{"compound": "orthorhombic CaGaPt₂Y", "space_group": "Imm2", "method": "PBEsol", "V/N [Å³/atom]": 20.3}
{"compound": "ZrAl3-type Pd3In", "space_group": "I4/mmm", "system": "-1.5% biaxial strain in the (110) plane", "method": "PBEsol", "V/N [Å³/atom]": 15.5}
{"compound": "triclinic C₁₈H₁₂N₆NiS₄", "space_group": "P-1", "system": "pressurized to 2 GPa", "method": "r2SCAN+rVV10", "remark": "doubtful: the cell isn't fully relaxed", "V/N [Å³/atom]": 11.1, "experiment": "C18H12N6NiS4 (P-1) at ambient pressure: volume = 12.39 Å³/atom (15 K, diffraction)"}
{"compound": "HfAuSi2", "space_group": "P4/nmm", "method": "HSE06", "V/N [Å³/atom]": 16.7}
{"compound": "Sc4NiPt3Cu4Sn4", "space_group": "P-43m", "method": "PBEsol", "V/N [Å³/atom]": 16.3}
{"compound": "monoclinic Pt₃S₈Ti", "space_group": "C2/m", "method": "r2SCAN+rVV10", "V/N [Å³/atom]": 19.3}
{"compound": "trigonal C₅MoSi₂Ti₂", "space_group": "P3m1", "method": "vdW-DF3-opt1", "V/N [Å³/atom]": 11.9}
{"compound": "FeCo2Ni", "space_group": "I-4m2", "system": "-1.6% biaxial strain in the (001) plane", "method": "r2SCAN", "V/N [Å³/atom]": 10.8}
{"compound": "rhombohedral AuPd₂Sr₄", "space_group": "R3m", "system": "R3m-ordered, unlike-pair fraction 50%", "method": "PET-OMat-S (machine-learned potential)", "V/N [Å³/atom]": 31.1}
{"compound": "trigonal BiBr₆CdK", "space_group": "P312", "method": "PBEsol", "V/N [Å³/atom]": 35.8}
{"compound": "triclinic C₇H₈O₂Te", "space_group": "P-1", "system": "uniaxially strained by +1.5% along [010]", "method": "HSE06+D3", "V/N [Å³/atom]": 11.1}
{"compound": "tetragonal carbon dioxide", "space_group": "P4₂/mnm", "system": "pressurized to 2 GPa", "method": "LDA", "V/N [Å³/atom]": 10.6, "experiment": "CO2 (Pa-3) at ambient pressure: volume = 14.82 Å³/atom (150 K, diffraction)"}
{"compound": "rhombohedral CdPb₂S₅Sn₂", "space_group": "R-3m", "system": "-0.5% (0001) biaxial strain", "method": "HSE06", "V/N [Å³/atom]": 24.3}
{"compound": "Mg3WPd12", "space_group": "P4/mmm", "system": "at 6 GPa", "method": "MACE-MPA-0 (machine-learned potential)", "V/N [Å³/atom]": 15.0}
{"compound": "rhombohedral carbon bisulfide", "space_group": "R-3c", "system": "pressurized to 1 GPa", "method": "rVV10", "V/N [Å³/atom]": 22.9}
{"compound": "Co2NbGe2", "space_group": "P4/mbm", "method": "r2SCAN", "V/N [Å³/atom]": 13.1}
{"compound": "orthorhombic molybdenum diphosphide", "space_group": "Cmc2₁", "system": "pressurized to 9 GPa", "method": "HISS", "V/N [Å³/atom]": 13.7}
{"compound": "cubic AuMgSb", "space_group": "F-43m", "method": "HSE06", "V/N [Å³/atom]": 22.5}
{"compound": "YGaN2", "space_group": "P-3m1", "method": "PBEsol", "V/N [Å³/atom]": 11.9}
{"compound": "SrAg2GeS4", "space_group": "Pmn21", "method": "PET-OMat-S+D3(BJ) (machine-learned potential)", "remark": "doubtful: it relaxed to a cell whose proportions differ from the given one's by over 8%", "V/N [Å³/atom]": 23.2}
{"compound": "hexagonal HfMoN₂", "space_group": "P-6m2", "system": "-2.25% (10-10) biaxial strain", "method": "PET-MAD-S 1.6 (machine-learned potential)", "V/N [Å³/atom]": 10.7}
{"compound": "monoclinic Al₃GaInSb₅", "space_group": "Cm", "system": "-0.8% (001) biaxial strain", "method": "GAM", "V/N [Å³/atom]": 32.0}
{"compound": "monoclinic B₄CoFe₂Ni", "space_group": "Pm", "system": "ordered, space group Amm2", "method": "PBEsol", "remark": "doubtful: it relaxed to a cell whose proportions differ from the given one's by over 8%", "V/N [Å³/atom]": 7.7}
{"compound": "rhombohedral Mo₄Ta₃", "space_group": "R3m", "method": "EAM (force field)", "V/N [Å³/atom]": 16.5}